- orthorhombic CdTe2 (Pnnm), (010) face: r2SCAN+rVV10 surface energy 0.3 J/m²
- orthorhombic CuMgVO4(OH) (P212121): r2SCAN meta-GGA calculated band gap 1.6 eV
- cubic Na3SbTe3 (P213): DD-r2SCANH with spin-orbit coupling calculated band gap 2.2 eV
- tetragonal Ba2MnO4 (I4/mmm): r2SCAN+U free path beyond which half of the heat is carried at 300 K by the Boltzmann equation in r2SCAN+U 19.8 nm, share of the heat-carrying phonons' scattering that is by four-phonon collisions at 300 K by the Boltzmann equation in r2SCAN+U 5.8 %
- monoclinic CaCuPt2O6 (C2/m): Boltzmann equation in the hybrid HSE06 (remark: without scattering by spins) ratio of the best direction's lattice thermal conductivity to the worst's at 300 K by the Boltzmann equation in HSE06 3.94, lattice thermal conductivity in its worst direction at 300 K by the Boltzmann equation in HSE06 5.45 W/(m K), mean lattice thermal conductivity in HSE06 at 300 K 15.9 W/(m K)
- half-Heusler MgCuSn: GGA-PBEsol volume 19 Å³ per atom [expt.: volume 20.09 Å³/atom (diffraction)]
- orthorhombic Hg4SiSe6 (C222): r2SCAN+rVV10 net moment 0.0 μB per atom
- orthorhombic ZnPt3O7 (Pmn21): r2SCAN+U net moment 0.0 μB per atom
- AlBO3 (C2/m): DD-RSH-CAM calculated excess of the least direct gap over the band gap by DD-RSH-CAM 0.00 eV
- stibnite-type BiSbSe3: r2SCAN+rVV10 density 6.73 g/cm³, energy above competing phases 5 meV/atom, cohesive energy 3.05 eV/atom
- monoclinic Ga7AsN8 (Cm), carriers: electrons: HSE06 hybrid DFT least vertical distance from the electrons' band to the next, near its edge, in HSE06, up to 5 eV 0.14 eV, limited density-of-states mass of the electrons in HSE06 0.56 mₑ
- trigonal PbSb2B6N6Te (P3): HSE06 hybrid DFT calculated band gap 0.5 eV